Formula	Symmetry	Method	Remark	Result	experimental value
MnSb2	#58	HSE06	doubtful: it relaxed to a cell whose proportions differ from the given one's by over 8%	density of states within about 0.2 eV of the Fermi energy 0.246 states/eV per atom; degree of spin polarisation around E_F 37.06 %; largest local spin magnetic moment μ_spin 4.544 μB	ordered moment = 2.7 μB (for Mn, 4 K, powder neutron diffraction)
MgTiCu4	Cmmm	HSE06	-	calculated E_g 0.0 eV	-
VIr	#51	HSE06	-	volume 14 Å³/atom	VIr (P4/mmm): volume = 14.00 Å³/atom (diffraction)
Sn3C3Si2	#156	r²SCAN	-	formation energy per atom 0.7 eV/atom	-
PdNb2S6	#12	HSE06	doubtful: it includes the strain energy of another functional's geometry	formation energy per atom -0.9 eV/atom	-
CaNiPN	#129	HSE06	-	calculated E_g 0.0 eV	-
Ca2SnSb2	#71	r²SCAN	-	theoretical density 4.983 g/cm^3; avg. NN distance r_NN 3.155 Å; a-axis length 4.400 Å; unit cell dimension b 7.409 Å; unit-cell parameter c 9.045 Å; Sn-site bond length averaged over the 8 nearest neighbours 3.237 Å	-
ordered Rb0.5K0.5Br	#225	SOGGA	-	minimum optical phonon frequency ω_min at the Γ point (imaginary modes negative) 81.40 cm^-1	-